First-principles data

Task: estimate the r2SCAN+D3(BJ) result for C3H5N3O8 (space group Cmc2_1).
Answer: unit-cell edge length a 13.97 Å, b lattice parameter 9.452 Å, lattice parameter c 5.729 Å, density 1.853 g/cc, average nearest-neighbor distance ⟨d_NN⟩ 1.179 Å and minimum first-shell coordination distance d_min of C 1.087 Å
In experiments on C3H5N3O8 (Cmc21), a = 14.046, b = 9.607, c = 5.903 Å (293 K, diffraction, on the paper's own axes).

Task: estimate the DFT-r2SCAN result for L21 TiCu2Al (-1.2% (111) biaxial strain).
Answer: unit-cell edge length a 5.949 Å, density 6.374 g/cc, average nearest-neighbor distance ⟨d_NN⟩ 2.563 Å, minimum first-shell coordination distance d_min of Ti 2.569 Å, longest Ti–neighbour distance in the first coordination sphere 2.598 Å and relative change in the (111) interplanar spacing 0.659 %
Measurements on unstrained TiCu2Al (Fm-3m) find a = 6.024 Å.

Task: estimate the DFT-r2SCAN result for Si5Ge6C (space group Pm) (at 6 GPa).
Answer: unit-cell edge length a 6.473 Å, b lattice parameter 3.744 Å, lattice parameter c 9.169 Å, density 4.396 g/cc, average nearest-neighbor distance ⟨d_NN⟩ 2.203 Å and minimum first-shell coordination distance d_min of C 1.937 Å

Task: estimate the DFT-r2SCAN result for ZrRh4Ga3 (space group R-3m) (+2% (0001) biaxial strain).
Answer: unit-cell edge length a 4.445 Å, lattice parameter c 20.88 Å, density 9.928 g/cc, average nearest-neighbor distance ⟨d_NN⟩ 2.555 Å, minimum first-shell coordination distance d_min of Zr 2.687 Å and longest Zr–neighbour distance in the first coordination sphere 3.076 Å

Q: What does DFT-r2SCAN give for Hf3ZrC3N (space group Amm2)?
A: The unit-cell edge length a is 3.270 Å, the b lattice parameter is 6.541 Å, the lattice parameter c is 9.248 Å, the density is 11.36 g/cc and the average nearest-neighbor distance ⟨d_NN⟩ is 2.301 Å.

Q: What does DFT-r2SCAN give for Ga3B2SbN3As3 (space group P31m) (at 1.5 GPa)?
A: The unit-cell edge length a is 6.043 Å, the lattice parameter c is 5.579 Å, the density is 5.829 g/cc, the average nearest-neighbor distance ⟨d_NN⟩ is 1.905 Å, the minimum first-shell coordination distance d_min of N is 1.520 Å and the longest N–neighbour distance in the first coordination sphere is 2.282 Å.

Q: What does DFT-PBEsol give for Fe3C (space group P6_322) (-2.25% (0001) biaxial strain)?
A: The unit-cell edge length a is 4.478 Å, the lattice parameter c is 4.347 Å, the density is 7.898 g/cc, the average nearest-neighbor distance ⟨d_NN⟩ is 1.875 Å, the minimum first-shell coordination distance d_min of Fe is 1.875 Å and the longest Fe–neighbour distance in the first coordination sphere is 1.875 Å.
When unstrained Fe3C (Pnma) is measured, the density is 7.694 g/cm³ (298 K). When unstrained Fe3C (ε, P6322) is measured, a = 4.77, c = 4.35 Å.

Q: What does DFT-PBEsol give for La2TaNbO8 (space group C2) (-0.75% (100) biaxial strain)?
A: The unit-cell edge length a is 7.184 Å, the b lattice parameter is 11.29 Å, the lattice parameter c is 5.090 Å, the density is 7.030 g/cc, the average nearest-neighbor distance ⟨d_NN⟩ is 1.976 Å and the minimum first-shell coordination distance d_min of O is 1.853 Å.

Task: estimate the HSE06+D3 result for TiSeS4 (space group P2/m) (-1.2% (100) biaxial strain).
Answer: unit-cell edge length a 5.865 Å, b lattice parameter 3.406 Å, lattice parameter c 6.009 Å, density 3.529 g/cc, average nearest-neighbor distance ⟨d_NN⟩ 2.411 Å and minimum first-shell coordination distance d_min of Se 2.436 Å

Q: What does DFT-r2SCAN give for Ti4HfSiN2 (space group P-6m2)?
A: The unit-cell edge length a is 3.006 Å, the lattice parameter c is 13.80 Å, the density is 6.552 g/cc and the average nearest-neighbor distance ⟨d_NN⟩ is 2.274 Å.

Q: What does rVV10 give for VSn2PtSe8 (space group P3m1)?
A: The unit-cell edge length a is 3.821 Å, the lattice parameter c is 23.04 Å, the density is 6.357 g/cc, the average nearest-neighbor distance ⟨d_NN⟩ is 2.668 Å, the minimum first-shell coordination distance d_min of V is 2.588 Å and the longest V–neighbour distance in the first coordination sphere is 2.614 Å.

Q: What does r2SCAN+D3(BJ) give for C4H12F4O2Se2Sn2 (space group P-1) (under 4 GPa)?
A: The unit-cell edge length a is 5.192 Å, the b lattice parameter is 7.339 Å, the lattice parameter c is 7.405 Å, the density is 3.665 g/cc, the average nearest-neighbor distance ⟨d_NN⟩ is 1.402 Å and the longest F–neighbour distance in the first coordination sphere is 2.340 Å.

Q: What does DFT-r2SCAN give for Cr3Si-type Mo3Si?
A: The unit-cell edge length a is 4.890 Å, the density is 8.973 g/cc, the average nearest-neighbor distance ⟨d_NN⟩ is 2.517 Å, the minimum first-shell coordination distance d_min of Mo is 2.445 Å and the longest Mo–neighbour distance in the first coordination sphere is 2.995 Å.
Experimentally, it has a = 4.89 Å (cubic) and a density of 8.94 g/cm³ (cubic).

Task: estimate the DFT-PBEsol result for Cu2MnSbS4 (space group Fmm2) (parallel spins).
Answer: unit-cell edge length a 7.748 Å, b lattice parameter 7.748 Å, lattice parameter c 10.59 Å, density 4.516 g/cc and average nearest-neighbor distance ⟨d_NN⟩ 2.315 Å

Task: estimate the DFT-HSE06 result for Li2HgGeS2Se2 (space group Fmm2) (+1% (001) biaxial strain).
Answer: unit-cell edge length a 8.034 Å, b lattice parameter 8.205 Å, lattice parameter c 11.21 Å, density 4.575 g/cc, average nearest-neighbor distance ⟨d_NN⟩ 2.363 Å and minimum first-shell coordination distance d_min of S 2.232 Å

Q: What does DFT-r2SCAN give for Ta3Nb7 (space group C2/m) (-0.5% (010) biaxial strain)?
A: The unit-cell edge length a is 13.56 Å, the b lattice parameter is 4.696 Å, the lattice parameter c is 5.693 Å, the density is 11.04 g/cc, the average nearest-neighbor distance ⟨d_NN⟩ is 2.838 Å and the minimum first-shell coordination distance d_min of Ta is 2.842 Å.

Q: What does DFT-HSE06 give for FeSi-type RuSi (+1.5% (111) biaxial strain)?
A: The unit-cell edge length a is 4.717 Å, the density is 8.175 g/cc, the average nearest-neighbor distance ⟨d_NN⟩ is 2.372 Å, the minimum first-shell coordination distance d_min of Si is 2.349 Å and the longest Si–neighbour distance in the first coordination sphere is 2.963 Å.
In the lab, unstrained RuSi (cubic, T^4, P213) shows a = 4.7 Å and a density of 8.3 g/cm³.

Task: estimate the DFT-r2SCAN result for tetragonal CaTiO3 perovskite.
Answer: unit-cell edge length a 5.372 Å, lattice parameter c 7.794 Å, density 4.014 g/cc, average nearest-neighbor distance ⟨d_NN⟩ 2.046 Å, minimum first-shell coordination distance d_min of Ti 1.949 Å and longest Ti–neighbour distance in the first coordination sphere 1.950 Å
Measurements on it find a = 5.498, c = 7.783 Å (tetragonal, high-temperature phase, between 1498 and 1634 K). Measurements on CaTiO3 (perovskite, Pnma) find a density of 4.01 g/cm³ (specific gravity).

Task: estimate the DFT-HSE06 result for BiSbTe2O7 (space group C2).
Answer: unit-cell edge length a 8.047 Å, b lattice parameter 7.937 Å, lattice parameter c 6.039 Å, density 6.105 g/cc and average nearest-neighbor distance ⟨d_NN⟩ 1.955 Å

Q: What does DFT-PBEsol give for Fe2Ni12AlGa (space group I4/mmm)?
A: The unit-cell edge length a is 4.966 Å, the lattice parameter c is 13.98 Å, the density is 8.792 g/cc and the average nearest-neighbor distance ⟨d_NN⟩ is 2.454 Å.

Task: estimate the DFT-r2SCAN result for YZnSn (space group P6_3/mmc).
Answer: unit-cell edge length a 4.553 Å, density 6.708 g/cc and average nearest-neighbor distance ⟨d_NN⟩ 2.830 Å

Q: What does DFT-HSE06 give for AlGaN2 (space group P3m1) (+2.4% uniaxial strain along [11-20])?
A: The unit-cell edge length a is 3.131 Å, the lattice parameter c is 15.30 Å, the density is 4.707 g/cc, the average nearest-neighbor distance ⟨d_NN⟩ is 1.908 Å, the minimum first-shell coordination distance d_min of Ga is 1.929 Å and the longest Ga–neighbour distance in the first coordination sphere is 1.958 Å.

Task: estimate the DFT-r2SCAN result for Sc4CSb2 (space group I4/mmm).
Answer: unit-cell edge length a 4.451 Å, lattice parameter c 14.79 Å, density 4.932 g/cc and average nearest-neighbor distance ⟨d_NN⟩ 2.456 Å

Q: What does DFT-r2SCAN give for KCu4S3 (space group P4/mmm)?
A: The unit-cell edge length a is 3.852 Å, the lattice parameter c is 9.321 Å, the density is 4.676 g/cc, the average nearest-neighbor distance ⟨d_NN⟩ is 2.442 Å, the minimum first-shell coordination distance d_min of Cu is 2.295 Å and the longest Cu–neighbour distance in the first coordination sphere is 2.979 Å.
Measurements on it find a = 3.899 Å and a density of 4.565 g/cm³ (tetragonal, X-ray density).

Task: estimate the DFT-HSE06 result for BaCa5O6 (space group C2/m) (+3% (001) biaxial strain).
Answer: unit-cell edge length a 6.245 Å, b lattice parameter 10.83 Å, lattice parameter c 5.962 Å, density 3.812 g/cc, average nearest-neighbor distance ⟨d_NN⟩ 2.389 Å and minimum first-shell coordination distance d_min of Ca 2.339 Å

Task: estimate the r2SCAN+D3(BJ) result for C10H18Br2N4S2Sn (space group P-1).
Answer: unit-cell edge length a 6.943 Å, b lattice parameter 7.254 Å, lattice parameter c 8.606 Å, density 2.155 g/cc, average nearest-neighbor distance ⟨d_NN⟩ 1.216 Å and minimum first-shell coordination distance d_min of C 1.074 Å
As measured, C10H18Br2N4S2Sn (P-1) has a = 8.641, b = 7.236, c = 7.337 Å (293 K, X-ray diffraction, on the paper's own axes).

Q: What does r2SCAN+D3(BJ) give for NbMoS4 (space group R3m) (under 4.5 GPa)?
A: The unit-cell edge length a is 3.213 Å, the lattice parameter c is 34.45 Å, the density is 5.127 g/cc, the average nearest-neighbor distance ⟨d_NN⟩ is 2.417 Å, the minimum first-shell coordination distance d_min of S is 2.399 Å and the longest S–neighbour distance in the first coordination sphere is 2.438 Å.

Task: estimate the DFT-r2SCAN result for Zr2TiCo2Si3 (space group Cmc2_1) (-1% (001) biaxial strain).
Answer: unit-cell edge length a 3.718 Å, b lattice parameter 9.831 Å, lattice parameter c 12.75 Å, density 6.162 g/cc, average nearest-neighbor distance ⟨d_NN⟩ 2.408 Å and minimum first-shell coordination distance d_min of Si 2.223 Å

Task: estimate the DFT-PBEsol result for double perovskite Ba2MnWO6 (remark: not the ground state).
Answer: unit-cell edge length a 8.150 Å, density 7.477 g/cc and average nearest-neighbor distance ⟨d_NN⟩ 2.144 Å
Measurements on it find a = 8.203 Å (X-ray powder diffraction).

Task: estimate the r2SCAN+D3(BJ) result for MoReS2Te2 (space group Cm).
Answer: unit-cell edge length a 27.31 Å, b lattice parameter 3.264 Å, lattice parameter c 5.910 Å, density 7.738 g/cc, average nearest-neighbor distance ⟨d_NN⟩ 2.491 Å and interaxial angle β in the conventional cell 101.5 degrees

Q: What does DFT-r2SCAN give for ZnAuAg3 (space group P1) (remark: doubtful: the k-mesh, or the interpolation on it, may be too coarse)?
A: The unit-cell edge length a is 6.342 Å and the lattice parameter c is 7.525 Å.

Task: estimate the DFT-HSE06 result for Al5Ga2P6As (space group R3m).
Answer: unit-cell edge length a 3.887 Å, lattice parameter c 66.63 Å, density 3.058 g/cc, average nearest-neighbor distance ⟨d_NN⟩ 2.372 Å, minimum first-shell coordination distance d_min of As 2.409 Å and longest As–neighbour distance in the first coordination sphere 2.451 Å